Formula, Space group, Case, Functional, Remark, Result, experiment
LiRhS2, P-3m1, +3% shear strain between [0001] and [1-100], r²SCAN+D3(BJ), -, energy relative to the unstrained cell 1.628 meV/atom; shear stress 1.128 GPa, -
Sc5FeSe6, P-31m, -, rev-vdW-DF2, not the ground state, density of states within about 0.4 eV of the Fermi level 0.655 states/eV per atom; spin polarisation near the Fermi level -26.46 %; largest spin moment on one atom 2.482 μB, -
InGa4P5, R3m, -, DFT-PBEsol, doubtful, static dielectric constant 13.1, -
zinc tin arsenide, P-4m2, -, GW (G₀W₀@HSE06), -, theoretical band gap 0.60 eV, "ZnSnAs2 (I-42d): band gap 0.7 eV (polycrystal, thermal gap from Arrhenius slope of high-temperature conductivity)"
ScInN2, P4/nmm, -, DFT-PBEsol, -, elastic Debye temperature 624.8 K, -
InAlO3, P63/mmc, at 3 GPa, SevenNet-l3i5 (machine-learned potential), without LO-TO splitting, highest zone-center phonon frequency 726 cm-1, -
CdHgZn6Se8, P3m1, -, DFT-PBEsol, -, formation energy -0.58 eV/atom, -
ZnIn2SiN4, I-42m, -, DFT-HSE06, -, volume 12.7 Å³/atom, -
CuLi, Pm-3m, -, MS2, -, volume 12.0 Å³/atom, -
NaSnAs, P3m1, -, DFT-PBEsol, -, formation energy -0.31 eV/atom, -
Sr2NiAgSi6, Amm2, -, HISS, -, volume 18.2 Å³/atom, -
VSnS2Se2, P-3m1, -2% biaxial strain in the (0001) plane, OFR2, -, net magnetic moment 0.17 μB/atom, -
CdHgSTe, Cm, -, DFT-HSE06, -, theoretical band gap 0.62 eV, -
VRh, P2/m, -1% biaxial strain in the (001) plane, vdW-DF3-opt2, -, volume 13.2 Å³/atom, unstrained VRh (P4/mmm): volume 13.58 Å³/atom (diffraction)
Ru3Ni2Al5, P4/mmm, -, MACE-MPA-0 (machine-learned potential), -, shear modulus (Hill average) 102.8 GPa; Young's modulus (Hill average) 259.6 GPa; elastic constant C11 304.8 GPa; elastic constant C12 121.5 GPa; elastic constant C13 116.9 GPa; elastic constant C33 315.0 GPa, -
Li3Rh6SiGe2, Immm, -, DFT-HSE06, -, bulk modulus 201 GPa, -